β-InSe (space group P6_3/mmc), +0.5% biaxial strain in the (0001) plane by PBE+D3(BJ) → energy relative to the unstrained structure 0.256 meV per atom, average of the two in-plane principal stresses (tension taken as positive) 0.361 GPa
tetragonal potassium lithium gold oxide KLi2AuO2 (space group I4mm), +1.5% uniaxial strain along [110] by SevenNet-0 (machine-learned potential) → energy relative to the unstrained structure 0.689 meV per atom, applied uniaxial stress (σ > 0 for tension) 0.965 GPa
In4Ga2Se5S, two-dimensional (2D) nanosheet by PBE0@PBE → calculated energy gap 3.18 eV
trigonal lutetium indium gallium oxide LuInGa2O6 (space group P-3m1) by SevenNet-l3i5 (machine-learned potential) → incompressibility 167 GPa
tetragonal SiO2 (space group I-4m2), +1.5% biaxial strain in the (100) plane by PET-OMat-S+D3(BJ) (machine-learned potential) → V/N 21.6 Å³ per atom; vs expt.: unstrained SiO2 (P3121): volume = 12.58 Å³/atom (diffraction)
HAlO2, two-dimensional (2D) nanosheet, +2.4% uniaxial strain in its plane, at right angles to a shortest lattice vector by PBE (remark: doubtful: the differences between the cells may be largely numerical noise or rounding) → electron band mass 0.67 m_e
SnSSe, sheet by MACE-MPA-0 (machine-learned potential) (remark: without LO-TO splitting) → ω_max(Γ) 295 1/cm
rhombohedral Zn2SbBr (space group R3m) by PBE+D3(BJ) → enthalpy of formation -0.21 eV per atom
GeS, sheet, -0.5% biaxial strain in its plane by HSE06@PBE → E_vac − E_CBM 3.11 eV
trigonal ZrSiC2 (space group P3m1) by SCAN → V/N 13.3 Å³ per atom
rhombohedral HgSnCO (space group R3m), +1.8% shear strain between [1-100] and [0001] by WC → lowest ω_opt(Γ) (< 0 if imaginary) 36.93 1/cm
tetragonal BaBiO2Br (space group I4mm) by HSE06@PBE → calculated smallest direct gap 3.711 eV
orthorhombic lanthanum chromium boride LaCr2B6 (space group Immm) by PBEsol → V/N 9.4 Å³ per atom
monoclinic yttrium niobium oxide YNbO4 (space group P2_1), -2.4% biaxial strain in the (100) plane by GW (G0W0@PBE) → calculated smallest direct gap 3.839 eV; vs expt.: unstrained YNbO4 (C2/c): band gap = 4.1 eV (powder, absorption edge and luminescence excitation)
HfZrMo2N4 (space group Pmm2) by MACE-MPA-0 (machine-learned potential) (remark: doubtful: it relaxed to a cell whose proportions differ from the given one's by over 8%) → lowest ω_opt(Γ) (< 0 if imaginary) -100.7 1/cm
FeMn2CGa (space group P4/mmm) by LDA → calculated energy gap 0.00 eV
NiBrI (space group R3m), +1.5% biaxial strain in the (0001) plane by vdW-DF-C09 → calculated energy gap 0.35 eV
Ca3NiIrO6 (space group R-3c) by PBE+U → largest local spin magnetic moment μ_spin 1.750 Bohr magnetons
tetragonal barium zirconium niobium oxide Ba3ZrNb2O9 (space group P4/mmm) by r2SCAN → ρ_calc 6.521 g cm⁻³, avg. NN distance rNN 2.227 angstrom, unit-cell parameter a 4.130 angstrom, c-axis lattice parameter 12.43 angstrom, average distance from the Nb site to its 6 nearest neighbors 2.058 angstrom
tetragonal barium strontium hafnium oxide BaSrHf2O6 (space group P4/mmm) by PBE → calculated energy gap 3.63 eV
cubic barium calcium titanium oxide BaCaTi2O6 (space group Fm-3m) by rSCAN → electron band mass 0.61 m_e
tin sulfide SnS2, two-dimensional (2D) nanosheet, +1.5% biaxial strain in its plane by PBE+D3(BJ) → calculated energy gap 1.61 eV
hexagonal KGaGeO4 (space group P6_3), on the lattice of KGaSiO4 by LDA → calculated smallest direct gap 3.456 eV
monoclinic copper chromium fluoride Cu2CrF5 (space group C2/c) by PBE+U → largest local spin magnetic moment μ_spin 3.010 Bohr magnetons